Simulation summary

According to DFT (r2SCAN), tetragonal Ti3Cu4 (space group I4/mmm) (+2.4% biaxial strain in the (001) plane, other dimensions held) has a density of states N(E) averaged over approximately EF ± 0.2 eV of 0.391 states/eV per atom, a spin polarisation of the electronic states near the Fermi level of -9.48 %, a maximum spin magnetic moment on a single atom of 0.403 Bohr magnetons, a strain energy per atom of 14.57 meV atom⁻¹ and a mean in-plane stress (negative in compression) of 7.028 GPa. Measurements on unstrained Ti3Cu4 (I4/mmm) find an ordered moment of 0.17 μB (single crystal, for Ti, 5 K, single-crystal neutron diffraction).
At the optPBE-vdW level, EuPt (space group Cmcm) (remark: doubtful: the average over energy may be far from the value at the Fermi level itself, and can even change the other way) shows a density of states N(E) averaged over approximately EF ± 0.2 eV of 4.028 states/eV per atom.
According to BEEF-vdW, cubic Cr3Sn (space group Pm-3n) has a density of states N(E) averaged over approximately EF ± 0.2 eV of 0.983 states/eV per atom, a G_VRH of 90.95 GPa, an E_Hill of 236.3 GPa, a c11 of 342.1 GPa, a c12 of 122.7 GPa and a c44 of 80.24 GPa.
At the PBEsol+SOC level, tetragonal MnPd (space group P4/mmm) (at 12 GPa) (remark: not the ground state; doubtful: the average over energy may be far from the value at the Fermi level itself, and can even change the other way) shows a density of states N(E) averaged over approximately EF ± 0.2 eV of 0.532 states/eV per atom.
According to DFT (r2SCAN), hexagonal Y2SnC (space group P63/mmc) (-3.6% uniaxial strain along [11-20], other dimensions held) has a density of states N(E) averaged over approximately EF ± 0.2 eV of 0.336 states/eV per atom, a strain energy per atom of 15.66 meV atom⁻¹ and a uniaxial stress σ (positive in tension) of -6.307 GPa.
According to DFT-PBEsol, tetragonal Sc5Sb4S (space group I4/mmm) has a density of states N(E) averaged over approximately EF ± 0.2 eV of 0.275 states/eV per atom, a G_VRH of 41.46 GPa, an E_Hill of 105.1 GPa, a c11 of 123.1 GPa, a c12 of 73.47 GPa and a c13 of 25.62 GPa.
At the DFT (r2SCAN) level, orthorhombic PtNiCuAl (space group Pmmm) shows a density of states N(E) averaged over approximately EF ± 0.2 eV of 0.264 states/eV per atom and an average electron speed at the Fermi level of 4.880 10⁵ m/s.
At the hybrid DFT (HSE06) level, tetragonal CuSnSb2 (space group I-42d) (at 3 GPa) shows a density of states N(E) averaged over approximately EF ± 0.2 eV of 0.437 states/eV per atom.
According to DFT (r2SCAN), tetragonal GdNiSb2 (space group P4/nmm) has a density of states N(E) averaged over approximately EF ± 0.2 eV of 0.573 states/eV per atom, a spin polarisation of the electronic states near the Fermi level of -13.46 % and a maximum spin magnetic moment on a single atom of 6.810 Bohr magnetons.
At the BEEF-vdW level, Mg2Sc2Co (space group I4/mmm) (at 8 GPa) (remark: doubtful) shows a density of states N(E) averaged over approximately EF ± 0.2 eV of 0.504 states/eV per atom.
According to DFT (LDA), rhombohedral Ni3S4 (space group R-3m) has a density of states N(E) averaged over approximately EF ± 0.2 eV of 0.422 states/eV per atom.
According to WC, orthorhombic FePt2Mn (space group Pmmm) (remark: not the ground state) has a density of states N(E) averaged over approximately EF ± 0.2 eV of 1.080 states/eV per atom, an average electron speed at the Fermi level of 3.096 10⁵ m/s, a spin polarisation of the electronic states near the Fermi level of -4.54 % and a maximum spin magnetic moment on a single atom of 3.428 Bohr magnetons.
According to DFT (r2SCAN), cubic Mn6Ga2C (space group Fm-3m) has a density of states N(E) averaged over approximately EF ± 0.2 eV of 0.605 states/eV per atom, a spin polarisation of the electronic states near the Fermi level of -59.52 % and a maximum spin magnetic moment on a single atom of 2.910 Bohr magnetons.
According to r2SCAN+rVV10+SOC, tetragonal Y2RuZnC (space group P4/mmm) (-2% biaxial strain in the (100) plane) has a density of states N(E) averaged over approximately EF ± 0.2 eV of 0.272 states/eV per atom.
According to DFT (r2SCAN), body-centered tetragonal Sn (space group I4/mmm) has a density of states N(E) averaged over approximately EF ± 0.2 eV of 0.521 states/eV per atom, an average electron speed at the Fermi level of 15.66 10⁵ m/s, a G_VRH of 12.07 GPa, an E_Hill of 33.55 GPa, a c11 of 60.04 GPa and a c12 of 39.85 GPa. Experimentally, Sn (tetragonal, I41/amd) has a shear modulus of 20.38 GPa (polycrystal) and a Young's modulus of 54.3 GPa (polycrystal).
At the optB88-vdW level, TaPt2Se3Te3 (space group Cm) (at 4 GPa) (remark: doubtful: the average over energy may be far from the value at the Fermi level itself, and can even change the other way) shows a density of states N(E) averaged over approximately EF ± 0.2 eV of 0.499 states/eV per atom.